{"formula": "ordered AlAs0.5P0.5", "sg": "P-4m2", "xc": "SevenNet-0+D3(BJ) (machine-learned potential)", "bulk modulus [GPa]": 87}
{"formula": "ordered Cd0.5Mg0.5Al2O4", "sg": "F-43m", "xc": "SevenNet-l3i5 (machine-learned potential)", "volume [Å³/atom]": 10.4}
{"formula": "Ti3PtSi4", "sg": "Pm", "case": "+0.8% biaxial strain in the (001) plane", "xc": "DFT-LDA", "density of states within about 0.2 eV of the Fermi level [states/eV per atom]": 0.654}
{"formula": "GaInO3", "sg": "R32", "xc": "MACE-MPA-0+D3(BJ) (machine-learned potential)", "volume [Å³/atom]": 11.4, "experiment": "GaInO3 (P63/mmc): volume = 11.42 Å³/atom (diffraction)"}
{"formula": "CaYGaO4", "sg": "I4mm", "xc": "GGA-PBE", "energy of formation [eV/atom]": -2.70}
{"formula": "AlBNAs", "sg": "P-6m2", "case": "P = 0.5 GPa", "xc": "HSEsol", "calculated band gap [eV]": 0.30}
{"formula": "Al3AsSb2", "sg": "Imm2", "xc": "GW (G₀W₀@PBEsol)", "calculated band gap [eV]": 1.58}
{"formula": "Mn3O4", "sg": "Fdd2", "xc": "GGA-PBEsol", "volume [Å³/atom]": 10.8, "experiment": "Mn3O4 (I41/amd): volume = 11.21 Å³/atom (diffraction)"}
{"formula": "ordered Sn0.25Ge0.75", "sg": "P-6m2", "case": "+2% (0001) biaxial strain", "xc": "GFN1-xTB (tight binding)", "volume [Å³/atom]": 27.0}
{"formula": "Ag3In3SnSb", "sg": "Pm", "case": "+2.4% (010) biaxial strain", "xc": "r²SCAN", "mean in-plane stress, positive in tension [GPa]": 0.622}
{"formula": "ordered Al0.5Ga0.5Sb", "sg": "P-4m2", "xc": "DFT-LDA", "lowest optical phonon at the zone centre (negative if imaginary) [cm⁻¹]": 58.04}
{"formula": "HfTi2NiSi4", "sg": "Pm", "case": "at 5 GPa", "xc": "GGA-PBE", "density of states at the Fermi level [states/eV per atom]": 0.601}
{"formula": "LuInTa2O8", "sg": "P2", "case": "+3% biaxial strain parallel to (001), zero out-of-plane strain", "xc": "GGA-PBEsol", "calculated band gap [eV]": 3.27}
{"formula": "ordered GeS0.5Se0.25Te0.25", "sg": "Pm", "xc": "DFT-LDA", "hole mass (harmonic mean over directions) [m_e]": 0.214}
{"formula": "L12 Fe3Pt", "sg": "Pm-3m", "case": "P = 6 GPa", "xc": "GGA-PBE", "volume [Å³/atom]": 12.6, "experiment": "Fe3Pt (Pm-3m) at ambient pressure: volume = 14.49 Å³/atom (diffraction)"}
{"formula": "LaRu2Ge2", "sg": "I4/mmm", "case": "+2% biaxial strain in the (110) plane", "xc": "MACE-MPA-0 (machine-learned potential)", "volume [Å³/atom]": 19.9}
{"formula": "RhCo7", "sg": "Fmmm", "xc": "vdW-DF-cx", "calculated band gap [eV]": 0.00}
{"formula": "Na3InF6", "sg": "Fm-3m", "case": "P = 10 GPa", "xc": "GGA-PBEsol", "calculated band gap [eV]": 5.13}
{"formula": "cubic SrTiO3", "sg": "Pm-3m", "case": "+0.8% biaxial strain in the (001) plane", "xc": "PBE+U", "energy relative to the unstrained cell [meV/atom]": 1.702, "mean in-plane stress, positive in tension [GPa]": 2.617}
{"formula": "AsGa3N4", "sg": "P3m1", "xc": "GW (G₀W₀@PBE)", "calculated band gap [eV]": 0.40}
{"formula": "AlInO3", "sg": "R3c", "xc": "GGA-PBEsol", "remark": "without LO-TO splitting", "top optical phonon [cm-1]": 676}
{"formula": "ordered Ba0.5Ca0.5FCl", "sg": "P4mm", "xc": "SevenNet-0 (machine-learned potential)", "lowest optical phonon at the zone centre (negative if imaginary) [cm⁻¹]": 62.30}
{"formula": "Mn2TlS2", "sg": "I4/mmm", "xc": "PET-OMat-S (machine-learned potential)", "remark": "doubtful: it relaxed to a cell whose proportions differ from the given one's by over 8%", "bulk modulus [GPa]": 34}
{"formula": "Co3Fe", "sg": "C2/m", "case": "+2.4% (001) biaxial strain", "xc": "GGA-PBEsol", "net moment [μB/atom]": 1.84}
{"formula": "ordered NbTi3Si3.5Ge0.5", "sg": "Pmmm", "xc": "optB88-vdW", "density of states within about 0.4 eV of the Fermi level [states/eV per atom]": 0.615}
{"formula": "VMoN2", "sg": "P-6m2", "xc": "MACE-MPA-0 (machine-learned potential)", "lowest optical phonon at the zone centre (negative if imaginary) [cm⁻¹]": 96.69}
{"formula": "SrPbTi2O6", "sg": "P4mm", "xc": "GGA-PBE", "static permittivity": 106.5, "experiment": "SrPbTi2O6 (alloy, P4mm): static permittivity = 813 (298 K, dielectric measurement at 100 Hz)"}
{"formula": "33R-SiC", "sg": "R3m", "case": "-1.6% uniaxial strain along [0001]", "xc": "r²SCAN", "volume [Å³/atom]": 10.2, "experiment": "unstrained SiC (P3m1): volume = 10.34 Å³/atom (diffraction)"}
{"formula": "ordered W0.25Mo0.75Se0.25Te1.75", "case": "nanosheet", "xc": "GGA-PBEsol", "lattice constant a [Å]": 3.413, "lattice constant b [Å]": 6.217, "mean distance to the nearest neighbour [Å]": 2.692, "height between the outermost atoms [Å]": 10.73, "shortest distance from Mo to its first shell of neighbours [Å]": 2.596, "longest distance from Mo to its first shell of neighbours [Å]": 2.910}
{"formula": "B3N2P", "sg": "Imm2", "xc": "GFN1-xTB (tight binding)", "calculated smallest direct gap [eV]": 3.877}
{"formula": "TaV2MoO6", "sg": "R3", "xc": "WC", "remark": "doubtful: it includes the strain energy of another functional's geometry", "energy of formation [eV/atom]": -2.19}
{"formula": "GaAlPBi", "sg": "Pmm2", "xc": "DFT-LDA", "remark": "doubtful: it includes the strain energy of another functional's geometry", "energy of formation [eV/atom]": -0.09}